Simulation summary

Task: estimate the HSE12s result for SrAg5In (I-4m2).
Answer: calculated band gap 0.00 eV

Q: What does r²SCAN+D3(BJ) give for GeF4 (No. 217) (at 6 GPa) (remark: without LO-TO splitting)?
A: The highest zone-center phonon frequency is 770 cm⁻¹.

Q: What does SevenNet-0 (machine-learned potential) give for W3Si4 (No. 139) (remark: without LO-TO splitting)?
A: The highest zone-center phonon frequency is 356 cm⁻¹.

Task: estimate the r²SCAN result for BeZn4Se2Te3 (Cm) (at 3 GPa).
Answer: volume 23.8 Å³ per atom

Task: estimate the GGA-PBEsol result for W3VC4 (No. 25) (remark: without LO-TO splitting).
Answer: highest zone-center phonon frequency 766 cm⁻¹

Q: What does r²SCAN give for Mg2SiGeAs4 (I-4)?
A: The volume is 24.0 Å³ per atom.

Q: What does r²SCAN give for B2 PdCu (Pm-3m) (remark: without LO-TO splitting)?
A: The highest zone-center phonon frequency is 215 cm⁻¹.

Task: estimate the MS1 result for ErPdSn (No. 189).
Answer: density of states within about 0.2 eV of the Fermi level 1.813 states/eV per atom, spin polarisation near the Fermi level -81.04 % and largest spin moment on one atom 2.800 μB
Measurements on ErPdSn (Pnma) find an ordered moment of 9 μB (for Er, at 1.5 K).

Q: What does PET-OMat-S (machine-learned potential) give for Sc3RuAg2 (No. 123) (remark: without LO-TO splitting)?
A: The highest zone-center phonon frequency is 285 cm⁻¹.

Q: What does revTPSS give for SnSiC (No. 164) (+3% uniaxial strain along [1-100])?
A: The density of states within about 0.2 eV of the Fermi level is 0.136 states/eV per atom.

Q: What does HSE give for LiCu6In (No. 187) (remark: without LO-TO splitting)?
A: The highest zone-center phonon frequency is 343 cm⁻¹.

Task: estimate the DFT-LDA result for SrCa2AgN (No. 123) (remark: doubtful: it includes the strain energy of another functional's geometry).
Answer: formation energy -0.63 eV per atom

Q: What does PET-OMAD-S (machine-learned potential) give for Ca3PbF8 (No. 221) (-0.8% biaxial strain in the (001) plane)?
A: The volume is 14.1 Å³ per atom.

Task: estimate the GGA-PBEsol result for Fe3Zn (P-6m2) (remark: without LO-TO splitting).
Answer: highest zone-center phonon frequency 368 cm⁻¹

Task: estimate the GGA-PBEsol result for RuPt2CuAl2 (No. 115) (remark: without LO-TO splitting).
Answer: highest zone-center phonon frequency 335 cm⁻¹

Task: estimate the r²SCAN result for Rb2Na2TiSe4 (C222) (remark: doubtful).
Answer: mean electron effective mass 2.15 electron masses

Task: estimate the vdW-DF-cx result for Mg4IrCu (No. 97) (remark: without LO-TO splitting).
Answer: highest zone-center phonon frequency 323 cm⁻¹

Task: estimate the r²SCAN result for SrYPtGa (No. 38) (on the lattice of CaYPtGa).
Answer: mean distance to the nearest neighbour 2.799 Å and mean distance from the Sr site to its 7 nearest neighbours 3.141 Å

Task: estimate the GGA-PBEsol result for LiInS2 (No. 115).
Answer: bulk modulus 42 GPa

Q: What does GGA-PBEsol give for CuNb2Sb3 (P-4m2)?
A: The formation energy is -0.23 eV per atom.

Task: estimate the GGA-PBEsol result for YTi2Mn3 (P4/mmm).
Answer: net magnetic moment 0.59 μB per atom

Q: What does SCAN+rVV10 give for KScPo2 (No. 194)?
A: The calculated band gap is 0.81 eV.

Q: What does DFT-LDA give for CoNiMn2 (No. 123)?
A: The net magnetic moment is 2.15 μB per atom.

Task: estimate the PBE0 result for Mg2GeSe4 (No. 227).
Answer: calculated band gap 0.88 eV
In the lab, Mg2GeSe4 (orthorhombic, Pnma) shows a band gap of 2.02 eV (single crystal).

Q: What does GGA-PBEsol give for BeCd4Se3Te2 (No. 44) (on the lattice of BeZn4Se3Te2)?
A: The calculated smallest direct gap is 0.955 eV.

Q: What does GGA-PBEsol give for Ni4ZnAl3 (No. 123)?
A: The density of states within about 0.2 eV of the Fermi level is 0.476 states/eV per atom, the shear modulus (Hill average) is 69.35 GPa, the Young's modulus (Hill average) is 183.4 GPa, the elastic constant C11 is 210.0 GPa, the elastic constant C12 is 154.4 GPa and the elastic constant C13 is 153.3 GPa.

Task: estimate the GGA-PBEsol result for ordered ZnS0.6Te0.4 (No. 44) (remark: doubtful).
Answer: mean electronic relative permittivity 7.548, mean lattice thermal conductivity at 300 K 8.972 W/(m K), mean lattice thermal conductivity at 300 K with a single isotope of each element 9.344 W/(m K) and long-wavelength refractive index (mean over directions) 2.747

Task: estimate the r²SCAN+D3(BJ) result for SnAsSe (No. 52).
Answer: calculated band gap 1.51 eV

Q: What does r²SCAN give for Zn4S3Se (I4/mmm)?
A: The volume is 16.9 Å³ per atom.

Q: What does HSE06+D3(BJ) give for rhombohedral WS2 (+3% biaxial strain in the (0001) plane)?
A: The calculated band gap is 0.94 eV.
Experimentally, unstrained WS2 (3R, R3m) has an optical gap of 2.07 eV.

Q: What does GGA-PBEsol give for SrYIr4 (No. 216) (on the lattice of CaYIr4)?
A: The calculated band gap is 0.00 eV.

Task: estimate the r²SCAN result for CaSn2Se3 (No. 164).
Answer: lattice constant a 4.252 Å, lattice constant c 10.48 Å, density 5.204 g/cm³ and mean distance to the nearest neighbour 2.998 Å